tetragonal Cd4GeSiO8 in I-4, tetragonal | SevenNet-0 (machine-learned potential) | polycrystalline shear modulus in the Voigt-Reuss-Hill approximation: 22.29 GPa | E_VRH: 60.84 GPa | elastic stiffness coefficient c11: 93.99 GPa | elastic stiffness coefficient c12: 67.83 GPa | elastic stiffness coefficient c13: 61.96 GPa | elastic stiffness coefficient c33: 103.7 GPa
A15 Mo3Si, -3% biaxial strain in the (110) plane, other dimensions held | SCAN | calculated E_gap: 0.00 eV [experiment: unstrained Mo3Si (Pm-3n): band gap 0 eV (a metal, no gap)]
Si5Ge3Sn2 in R3m, at 2 GPa | DFT-PBEsol | electronic density of states near the Fermi level (within about 0.2 eV): 0.202 states/eV per atom
monoclinic Sn3S2Se in C2/c, monoclinic | DFT-PBEsol | density ρ: 5.659 g/cm³ | average nearest-neighbor distance: 2.862 angstrom | lattice constant a: 7.092 angstrom | unit cell dimension b: 12.34 angstrom | lattice parameter c: 7.110 angstrom | cell angle beta (conventional cell): 109.6 °
Pb2SnSe3 in P-3m1 | DFT (LDA) | calculated E_gap: 0.00 eV [experiment: Pb2SnSe3 (alloy, Fm-3m): band gap 0.1 eV (film, doped, 2 K, infrared Landau-level magneto-spectroscopy)]
In3AlO6 in R3 | DFT-r2SCAN | me*: 0.24 m_0
tetragonal ordered CoGe0.5Si0.5 in P4/mmm, tetragonal, at 8 GPa | PET-OMat-S (machine-learned potential) | mean atomic volume: 11.2 Å3/atom
trigonal Al3NPAs in P3m1, trigonal | PET-OMat-S (machine-learned potential) | lowest optical phonon frequency at Γ (imaginary shown as negative): 71.62 cm⁻¹
cubic TaNbSrKO6 in F-43m, cubic | DFT-r2SCAN | formation energy: -3.07 eV per atom
orthorhombic ruthenium cobalt palladium silicide (RuCoPdSi6) in Imm2, orthorhombic | PET-OMat-S (machine-learned potential) | mean atomic volume: 14.5 Å3/atom
cubic perovskite SnPbO3 | DFT-PBE | formation energy: -1.39 eV per atom
wurtzite ZnS, +2% biaxial strain in the (0001) plane | DFT-PBE | calculated minimum direct band gap: 1.955 eV [experiment: unstrained ZnS (2H, P63mc): band gap 3.91 eV (2 K, gap at Gamma)]